{"formula": "Sr4MoFe3O12", "sg": "P4/mmm", "case": "-1.5% uniaxial deformation along [100]", "xc": "PBEsol", "unit cell dimension c [angstrom]": 7.757, "density ρ [g cm⁻³]": 5.885, "⟨d_NN⟩ [angstrom]": 2.058, "shortest bond length from Mo to its first coordination sphere [angstrom]": 1.904, "longest Mo–neighbour distance in the first coordination sphere [angstrom]": 1.914, "average lateral strain [%]": 0.438}
{"formula": "ZrTi2N2O", "sg": "I4mm", "case": "+1% biaxial strain parallel to (100)", "xc": "PBEsol", "unit cell dimension c [angstrom]": 13.07, "density ρ [g cm⁻³]": 6.125, "⟨d_NN⟩ [angstrom]": 2.110, "shortest bond length from O to its first coordination sphere [angstrom]": 2.152, "longest O–neighbour distance in the first coordination sphere [angstrom]": 2.301, "lattice strain Δd/d_0 of the (100) planes [%]": -0.809}
{"formula": "Co3NiSi8", "sg": "R-3m", "case": "+0.5% uniaxial strain along [11-20]", "xc": "PBE", "unit cell dimension c [angstrom]": 37.22, "density ρ [g cm⁻³]": 4.926, "⟨d_NN⟩ [angstrom]": 2.302, "shortest bond length from Ni to its first coordination sphere [angstrom]": 2.337, "longest Ni–neighbour distance in the first coordination sphere [angstrom]": 2.383, "average lateral strain [%]": -0.155}
{"formula": "Li2MnFeO4", "sg": "P2", "case": "-0.5% biaxial strain parallel to (001)", "xc": "PBE", "remark": "doubtful", "unit cell dimension c [angstrom]": 4.318, "longest O–neighbour distance in the first coordination sphere [angstrom]": 2.249}
{"formula": "CsAu3Se2", "sg": "P-3m1", "case": "-0.75% biaxial strain parallel to (10-10)", "xc": "PBEsol", "unit cell dimension c [angstrom]": 5.374, "density ρ [g cm⁻³]": 8.300, "⟨d_NN⟩ [angstrom]": 2.652, "shortest bond length from Au to its first coordination sphere [angstrom]": 2.445, "longest Au–neighbour distance in the first coordination sphere [angstrom]": 2.447, "lattice strain Δd/d_0 of the (10-10) planes [%]": 0.843, "lab value": "unstrained CsAu3Se2 (P-3m1): c = 5.205 Å (single crystal, single-crystal diffraction)"}
{"formula": "LaYO3", "sg": "P3m1", "case": "+1.5% biaxial strain parallel to (10-10)", "xc": "PBE", "unit cell dimension c [angstrom]": 6.138, "density ρ [g cm⁻³]": 5.953, "⟨d_NN⟩ [angstrom]": 2.328, "shortest bond length from La to its first coordination sphere [angstrom]": 2.347, "longest La–neighbour distance in the first coordination sphere [angstrom]": 2.651, "lattice strain Δd/d_0 of the (10-10) planes [%]": -1.861}
{"formula": "BiCoS3", "sg": "P4mm", "case": "+1% uniaxial strain along [001]", "xc": "PBEsol", "remark": "doubtful", "unit cell dimension c [angstrom]": 5.937}
{"formula": "Nb4TiN5", "sg": "I4/mmm", "case": "+0.5% biaxial strain parallel to (100)", "xc": "r2SCAN", "unit cell dimension c [angstrom]": 22.27, "density ρ [g cm⁻³]": 7.690, "⟨d_NN⟩ [angstrom]": 2.152, "shortest bond length from N to its first coordination sphere [angstrom]": 2.055, "longest N–neighbour distance in the first coordination sphere [angstrom]": 2.295, "lattice strain Δd/d_0 of the (100) planes [%]": -0.409}
{"formula": "ordered W0.5Mo0.5O3", "sg": "P4/n", "case": "+1% uniaxial deformation along [100]", "xc": "PBEsol", "unit cell dimension c [angstrom]": 7.930, "density ρ [g cm⁻³]": 5.737, "⟨d_NN⟩ [angstrom]": 1.817, "shortest bond length from Mo to its first coordination sphere [angstrom]": 1.732, "longest Mo–neighbour distance in the first coordination sphere [angstrom]": 1.896, "average lateral strain [%]": -0.049}
{"formula": "ordered Sc0.5Ga0.5N", "sg": "R-3m", "case": "+3% uniaxial deformation along [11-20]", "xc": "PBEsol", "unit cell dimension c [angstrom]": 14.74, "density ρ [g cm⁻³]": 5.665, "⟨d_NN⟩ [angstrom]": 2.097, "shortest bond length from Ga to its first coordination sphere [angstrom]": 2.070, "longest Ga–neighbour distance in the first coordination sphere [angstrom]": 2.212, "average lateral strain [%]": -0.720}
{"formula": "Ti3Nb3Al2C4", "sg": "P-3m1", "case": "+1.5% biaxial strain parallel to (10-10)", "xc": "PBE", "unit cell dimension c [angstrom]": 19.20, "density ρ [g cm⁻³]": 5.393, "⟨d_NN⟩ [angstrom]": 2.274, "shortest bond length from Nb to its first coordination sphere [angstrom]": 2.164, "longest Nb–neighbour distance in the first coordination sphere [angstrom]": 2.250, "lattice strain Δd/d_0 of the (10-10) planes [%]": -0.712}
{"formula": "beta-MnO2", "case": "-0.5% biaxial strain parallel to (100)", "xc": "PBEsol", "unit cell dimension c [angstrom]": 2.832, "density ρ [g cm⁻³]": 5.278, "⟨d_NN⟩ [angstrom]": 1.872, "shortest bond length from Mn to its first coordination sphere [angstrom]": 1.872, "longest Mn–neighbour distance in the first coordination sphere [angstrom]": 1.885, "lattice strain Δd/d_0 of the (100) planes [%]": 0.794, "lab value": "unstrained MnO2 (rutile, P42/mnm): c = 2.89 Å, density 5.026 g/cm³"}
{"formula": "LaAgZn", "sg": "P-6m2", "case": "-1% uniaxial deformation along [11-20]", "xc": "PBE", "unit cell dimension c [angstrom]": 3.701, "density ρ [g cm⁻³]": 7.231, "⟨d_NN⟩ [angstrom]": 2.912, "shortest bond length from La to its first coordination sphere [angstrom]": 3.290, "longest La–neighbour distance in the first coordination sphere [angstrom]": 3.701, "average lateral strain [%]": 0.446}
{"formula": "Zr3O", "sg": "P6322", "case": "-0.5% uniaxial deformation along [11-20]", "xc": "PBEsol", "unit cell dimension c [angstrom]": 5.164, "density ρ [g cm⁻³]": 6.910, "⟨d_NN⟩ [angstrom]": 2.247, "shortest bond length from Zr to its first coordination sphere [angstrom]": 2.245, "longest Zr–neighbour distance in the first coordination sphere [angstrom]": 2.254, "average lateral strain [%]": 0.173, "lab value": "Zr3O (P6322): a = 5.617, c = 5.185 Å (powder, doped, neutron diffraction)"}
{"formula": "Fe6CoPt", "sg": "P4/mmm", "case": "-0.8% biaxial strain parallel to (100)", "xc": "PBEsol", "unit cell dimension c [angstrom]": 5.712, "density ρ [g cm⁻³]": 10.48, "⟨d_NN⟩ [angstrom]": 2.441, "shortest bond length from Pt to its first coordination sphere [angstrom]": 2.510, "longest Pt–neighbour distance in the first coordination sphere [angstrom]": 2.529, "lattice strain Δd/d_0 of the (100) planes [%]": 0.644}
{"formula": "LaHfCoAu", "sg": "Amm2", "xc": "PBEsol", "remark": "doubtful", "unit cell dimension c [angstrom]": 9.919, "⟨d_NN⟩ [angstrom]": 2.561}
{"formula": "K4ZnBiAs", "sg": "R3m", "case": "-1% biaxial strain parallel to (10-10)", "xc": "PBE", "unit cell dimension c [angstrom]": 28.13, "density ρ [g cm⁻³]": 2.910, "⟨d_NN⟩ [angstrom]": 3.033, "shortest bond length from As to its first coordination sphere [angstrom]": 2.309, "longest As–neighbour distance in the first coordination sphere [angstrom]": 2.309, "lattice strain Δd/d_0 of the (10-10) planes [%]": 0.579}
{"formula": "BaAl4", "sg": "I4/mmm", "case": "-3% biaxial strain parallel to (100)", "xc": "PBE", "unit cell dimension c [angstrom]": 10.99, "density ρ [g cm⁻³]": 3.564, "⟨d_NN⟩ [angstrom]": 2.812, "shortest bond length from Ba to its first coordination sphere [angstrom]": 3.484, "longest Ba–neighbour distance in the first coordination sphere [angstrom]": 3.635, "lattice strain Δd/d_0 of the (100) planes [%]": 2.245, "lab value": "unstrained BaAl4 (I4/mmm): density 3.54 g/cm³ (X-ray density); unstrained BaAl4 (body-centred tetragonal BaAl4 type, I4/mmm): a = 4.566, c = 11.278 Å"}
{"formula": "SrNi2As2", "sg": "I4/mmm", "xc": "PBE", "remark": "doubtful", "unit cell dimension c [angstrom]": 10.47, "mean bond length between the Ni site and its 8 nearest neighbours [angstrom]": 2.666, "lab value": "a = 4.148, c = 10.231 Å (ThCr2Si2-type collapsed tetragonal, single crystal, 300 K, single-crystal XRD)"}
{"formula": "BaCl2", "sg": "P-3m1", "xc": "PBE+D3(BJ)", "remark": "doubtful", "unit cell dimension c [angstrom]": 5.359}
{"formula": "Na2Si2O5", "sg": "P4/mmm", "case": "+0.5% biaxial strain in the (100) plane", "xc": "PBE", "unit cell dimension c [angstrom]": 7.607, "density ρ [g cm⁻³]": 3.388, "⟨d_NN⟩ [angstrom]": 1.882, "shortest bond length from O to its first coordination sphere [angstrom]": 1.702, "longest O–neighbour distance in the first coordination sphere [angstrom]": 1.753, "lattice strain Δd/d_0 of the (100) planes [%]": -1.329, "lab value": "unstrained Na2Si2O5 (natrosilite (β), P21/c): density 2.48 g/cm³ (measured specific gravity)"}
{"formula": "ZrTiSe4", "sg": "Pmmn", "xc": "PBE", "remark": "doubtful", "unit cell dimension c [angstrom]": 17.81}
{"formula": "Ba2FeNbO6", "sg": "P4/mmm", "case": "+3% uniaxial deformation along [100]", "xc": "PBEsol", "remark": "not the ground state", "unit cell dimension c [angstrom]": 8.101, "density ρ [g cm⁻³]": 6.542, "⟨d_NN⟩ [angstrom]": 2.134, "shortest bond length from Nb to its first coordination sphere [angstrom]": 1.952, "longest Nb–neighbour distance in the first coordination sphere [angstrom]": 2.053, "average lateral strain [%]": -0.890}
{"formula": "W2MoC3", "sg": "P-6m2", "case": "+2% uniaxial deformation along [11-20]", "xc": "r2SCAN", "unit cell dimension c [angstrom]": 8.482, "density ρ [g cm⁻³]": 13.10, "⟨d_NN⟩ [angstrom]": 2.196, "shortest bond length from Mo to its first coordination sphere [angstrom]": 2.196, "longest Mo–neighbour distance in the first coordination sphere [angstrom]": 2.212, "average lateral strain [%]": -0.414}